First-principles data

## monoclinic AlB₅P₆ in Cm, +1.6% uniaxial strain along [100]
PBEsol results
calculated bandgap energy: 0.9 eV

## orthorhombic NiCu₃ in Pmm2
PET-OMat-S (machine-learned potential) results
atomic volume: 11 Å^3/atom

## perovskite KCoF₃
PBEsol results
atomic volume: 13 Å^3/atom
expt.: volume 13.49 Å³/atom (diffraction)

## rhombohedral Mg₂Zn₃S₄Se in R3m
PBEsol results
atomic volume: 21 Å^3/atom

## B3PSb2 in P3m1, +2% biaxial strain in the (0001) plane
PBEsol results
lattice parameter a: 3.615 Å
c-axis lattice parameter: 8.652 Å
calculated density: 5.204 g cm⁻³
mean NN distance: 2.123 Å
shortest B nearest-neighbour distance: 1.937 Å
longest center-to-vertex distance in the B coordination polyhedron: 2.282 Å

## TiO2 in P3121
Buckingham (force field) results
atomic volume: 21 Å^3/atom
expt.: TiO2 (P42/mnm): volume 10.41 Å³/atom (diffraction)

## CsSrBr3 in Pnma
r²SCAN results
calculated bandgap energy: 5.1 eV

## rhombohedral ordered Hf₀.₄Ti₀.₆N in R3̄m, +0.8% uniaxial strain along [0001]
PET-OMat-S (machine-learned potential) results
atomic volume: 11 Å^3/atom

## tetragonal Na₂NiCl₄ in I4₁/amd, spins ferromagnetic
HSE06 results
calculated bandgap energy: 0.0 eV

## cubic CdBeV₄O₈ in F4̄3m
LDA results
average DOS within approximately ±0.4 eV of the Fermi level: 0.527 states/eV per atom
spin polarization ratio near the Fermi energy: 6.29 %
largest local magnetic moment (spin contribution): 0.462 μ_B

## monoclinic ordered W₀.₂₅Mo₀.₇₅O₃ in Pm, +2.4% uniaxial strain along [100]
rev-vdW-DF2 results
electron effective mass m*: 1.17 mₑ

## tetragonal Zr₃CN₂ in I4/mmm
MACE-MPA-0 (machine-learned potential) results
lowest zone-center optical phonon frequency (negative if imaginary): 145.4 1/cm